Computed values

We ran PBEsol on hexagonal delafossite ScCuO₂ (-2% uniaxial strain along [0001]) and found that its atomic volume is 12.5 Å3/atom. In the lab, unstrained ScCuO2 (P63/mmc) shows a volume of 12.79 Å³/atom (300 K, diffraction).
When the rubidium gold copper selenide Rb₂AuCuSe₂ (space group C2/m, #12) is calculated with DD-r2SCANH, the calculated min. direct gap is 3.174 eV.
When LuScCF₂ (space group C2/m, #12) is calculated with r2SCAN+D3(BJ) (remark: doubtful), the mh* (harmonic average over directions) is 0.884 m₀.
We ran HSE06 on Ti4Zn3 (space group P6/mmm) and found that its calculated VBM–CBM gap is 0.00 eV.
When gamma-TiCu (space group P4/nmm, #129) (+3% biaxial strain in the (110) plane) is calculated with r2SCAN-L, the atomic volume is 14.8 Å3/atom. Experiment gives unstrained TiCu (P4/nmm) a volume of 14.22 Å³/atom (diffraction).
When the magnesium titanium oxide MgTiO₃ (space group Cmcm, #63) (on the lattice of MgSiO3) is calculated with r²SCAN, the lowest q = 0 optical phonon frequency ν_opt (minus sign if imaginary) is 59.25 cm-1.
When the indium aluminum phosphide In₂AlP₃ (space group P6₃mc, #186) is calculated with PET-MAD-S 1.6+D3(BJ) (machine-learned potential), the direction-averaged lattice contribution to the thermal conductivity at 300 K is 30.91 W m⁻¹ K⁻¹, the phonon thermal conductivity perpendicular to the c-axis at 300 K is 34.34 W m⁻¹ K⁻¹, the κL,c(300 K) is 24.06 W m⁻¹ K⁻¹ and the mean phonon thermal conductivity κph at 300 K, excluding phonon-isotope scattering is 31.02 W m⁻¹ K⁻¹.
We ran HSE06 on ordered BeS₀.₅Se₀.₅ (space group P4̄m2, #115) (remark: without LO-TO splitting) and found that its highest Γ-point phonon frequency is 643 cm-1.
We ran HSE12s on Tl2MoO2S2 (space group C2/c) (remark: doubtful) and found that its electron effective mass m* is 1.53 m₀.
When B7N4P3 (space group I-4m2) is calculated with GFN1-xTB (tight binding), the mh* (harmonic average over directions) is 0.519 m₀.
When the dysprosium iridium silicide DyIrSi₃ (space group I4mm, #107) is calculated with SevenNet-0 (machine-learned potential), the ΔHf is -0.79 eV/atom.
We ran HLE16 on the beryllium sulfide BeS (space group F4̄3m, #216) (on the lattice of BeSe) and found that its calculated VBM–CBM gap is 5.01 eV. In the lab, unstrained BeS (F-43m) shows a band gap of 5.5 eV.
When BaMgGa3 (space group I-4m2) is calculated with HSE06, the c33 is 81.21 GPa, the c44 is 46.14 GPa, the Poisson's ratio νH in the Hill approximation is 0.189, the longitudinal wave velocity of the polycrystalline aggregate is 4.229 km/s, the vt (polycrystal) is 2.620 km/s and the Debye temperature (elastic) is 298.7 K.
We ran LAK on ScPtP (space group F-43m) and found that its ΔHf is -1.16 eV/atom.
When ordered Ba₁.₅Sr₁.₅BPO₃ (space group P6̄m2, #187) is calculated with LDA, the atomic volume is 19.7 Å3/atom.
We ran r²SCAN on the cesium cobalt sulfide CsCoS₂ (space group Immm, #71) (-3.6% uniaxial strain along [001]) and found that its largest Cs–ligand distance in the first coordination shell is 4.350 Å and its mean ε_trans is 0.669 %.
We ran PBEsol on the Mn-Fe-Ru compound MnFe₂Ru (space group I4/mmm, #139) and found that its atomic volume is 10.9 Å3/atom.
We ran MACE-MPA-0 (machine-learned potential) on the strontium copper germanide Sr₂Cu₃Ge (space group R3̄m, #166) (on the lattice of Sr2Pd3Ge) (remark: without LO-TO splitting) and found that its highest Γ-point phonon frequency is 141 cm-1.
When Cu4Hg2SiGeS8 (space group Pm) (-1% uniaxial strain along [100]) is calculated with PBEsol, the calculated VBM–CBM gap is 0.31 eV.
When ordered Ta₀.₅Nb₀.₅Bi (space group Pmm2, #25) (+2% biaxial strain in the (010) plane, other dimensions held) is calculated with rev-vdW-DF2, the strain energy per atom is 12.35 meV/atom and the direction-averaged in-plane stress σip (positive for tension) is 3.953 GPa.
We ran r²SCAN on the magnesium ruthenium iridium germanide MgRuIrGe (space group F4̄3m, #216) and found that its atomic volume is 13.9 Å3/atom.
When the strontium cadmium antimonide Sr₂CdSb₂ (space group Cmc2₁, #36) is calculated with DD-r2SCANH+SOC, the calculated min. direct gap is 1.303 eV.
We ran AM05 on the Ta-V-Au compound TaVAu₆ (space group Cmmm, #65) and found that its magnetic moment per atom is 0.26 μB/atom.
We ran r²SCAN on CuAgZnGeS₄ (space group I4̄, #82) and found that its electron effective mass m* is 0.16 m₀.
We ran LDA on L12 FePt3 (space group Pm-3m) (remark: not the ground state) and found that its atomic volume is 14.0 Å3/atom. When FePt3 (Pm-3m) is measured, the volume is 14.42 Å³/atom (diffraction).
When Ti₄Si₃Pd (space group P4/mmm, #123) is calculated with HSE06, the density of states within about 0.2 eV of the Fermi energy is 0.440 states/eV per atom.
When C₄Nb₇Mo (space group P3m1, #156) is calculated with PBEsol, the density of states within about 0.4 eV of the Fermi energy is 0.490 states/eV per atom, the G_VRH is 104.8 GPa, the VRH Young's modulus is 274.4 GPa, the highest Gamma-point phonon wavenumber of the calculated cell is 658.4 cm-1, the energy relative to the composition-weighted average of CMo₂ and CNb₂ in their P3̄m1 forms is -9.734 meV/atom and the Poisson's ratio νH in the Hill approximation is 0.308.
When the rubidium sodium arsenide RbNa₂As (space group R3̄m, #166) is calculated with BEEF-vdW, the ΔHf is -0.35 eV/atom.
We ran PBEsol on ordered GaP₀.₈As₀.₂ (space group I4̄m2, #119) and found that its mh* (harmonic average over directions) is 0.183 m₀, its G_VRH is 50.93 GPa, its VRH Young's modulus is 126.5 GPa, its c11 is 158.6 GPa and its c12 is 28.63 GPa.
When the Zr-Ga compound Zr₃Ga₅ (space group Pmmm, #47) is calculated with PBEsol, the Debye temperature (elastic) is 377.9 K.
When ordered LiAl₀.₅In₀.₅Se₀.₅S₁.₅ (space group P1, #1) is calculated with PBEsol, the calculated VBM–CBM gap is 2.63 eV.
When the Ba-Au compound Ba₂Au (space group R3̄m, #166) is calculated with r²SCAN, the atomic volume is 50.3 Å3/atom.